DFT results

GGA-PBEsol gives Ba₂Ag₄Sn₃Bi [No. 115] a density of states within about 0.2 eV of the Fermi energy of 0.441 states/eV per atom. evGW@r2SCAN gives Ag2O3 [Fdd2] (+2% biaxial strain in the (100) plane) a calculated Eg of 1.50 eV. PET-OMAD-S (machine-learned potential) predicts that Nb₆InGa [No. 200] has a cell volume per atom of 17.5 A^3/atom. r²SCAN predicts that CuV₂Si₂ [No. 127] has a mass per unit volume of 5.749 g/cm3, an average nearest-neighbor distance of 2.376 angstrom, an a of 6.165 angstrom, a c of 3.368 angstrom and an avg. NN distance at the Cu site (4 neighbors) of 2.406 angstrom. GGA-PBEsol gives NbNiSi [No. 62] a density of states within about 0.4 eV of the Fermi energy of 0.613 states/eV per atom. MACE-MPA-0 (machine-learned potential) predicts that NaBi₂ [No. 227] has a lowest Γ-point phonon frequency excluding acoustic modes (imaginary reported as negative) of -27.86 1/cm. GGA-PBEsol predicts that Ta₂Au₃ [No. 139] has a density of states within about 0.2 eV of the Fermi energy of 0.582 states/eV per atom. B1WC gives AgSeO₃ [No. 11] a calculated Eg of 1.79 eV. r²SCAN gives VS₂ [No. 205] (++−− spin pattern) a max. atomic spin moment ms of 2.183 Bohr magnetons and a relative energy (FM start = 0) of 89.65 meV per V atom. PET-OMAD-S (machine-learned potential) predicts that Ta₄Mo₃ [No. 107] has a bulk elastic modulus of 210 GPa. EAM (force field) gives Co₇Ni₂Cu [No. 156] (at 4 gigapascals) a cell volume per atom of 10.9 A^3/atom. WC gives LiCrSe₂ [No. 166] (remark: doubtful) a conduction-band effective mass of 0.78 mₑ. MACE-MPA-0 (machine-learned potential) gives Pt₃Fe₄ [No. 139] a ΔEf of -0.11 eV atom⁻¹. MACE-MPA-0+D3(BJ) (machine-learned potential) gives C₅H₁₂N₂S [No. 14] (at 2 gigapascals) a lowest Γ-point phonon frequency excluding acoustic modes (imaginary reported as negative) of 30.80 1/cm. SOGGA predicts that WNb₃S₇Te [No. 6] (at 3 gigapascals) has a density of states within about 0.4 eV of the Fermi energy of 0.607 states/eV per atom. SevenNet-l3i5 (machine-learned potential) predicts that FeGa₁₂ [No. 204] has a lowest Γ-point phonon frequency excluding acoustic modes (imaginary reported as negative) of -109.8 1/cm. r²SCAN gives BaMg2Cd3 [P4/mmm] a ΔEf of -0.17 eV atom⁻¹. GGA-PBEsol predicts that Zn₃Hg₅S₈ [No. 6] has a cell volume per atom of 22.9 A^3/atom. DFT-LDA predicts that C₃H₂₀N₄S₁₀ [No. 42] has a conduction-band effective mass of 1.10 mₑ. HSE predicts that Sn₂BiSbTe₅ [No. 1] has a calculated Eg of 0.00 eV. DFT-LDA predicts that Sr₂CoPd₃Ga₄ [No. 115] has a density of states within about 0.2 eV of the Fermi energy of 0.561 states/eV per atom and a max. atomic spin moment ms of 0.000 Bohr magnetons. r²SCAN predicts that Mn₃Si [No. 223] (ferromagnetic configuration) has a density of states within about 0.2 eV of the Fermi energy of 1.017 states/eV per atom, a spin polarization ratio near the Fermi energy of 60.84 % and a max. atomic spin moment ms of 1.597 Bohr magnetons. In experiments on Mn3Si (Fm-3m), the ordered moment is 0.19 μB (single crystal, for Mn, single-crystal neutron diffraction). r²SCAN predicts that V₃GaC [No. 221] (at the lattice parameters of Ti₃GaC) has an elastic modulus C44 of 79.09 GPa, a max. atomic spin moment ms of 1.279 Bohr magnetons, an isotropic Poisson ratio (VRH) of 0.099, a longitudinal sound velocity vl (polycrystalline) of 6.192 km/s, a transverse acoustic velocity vT in polycrystalline form of 4.130 km/s and a θD from the mean sound velocity of 554.4 K. GGA-PBEsol gives Sc₄Ir₃ [No. 166] a lowest Γ-point phonon frequency excluding acoustic modes (imaginary reported as negative) of 85.91 1/cm.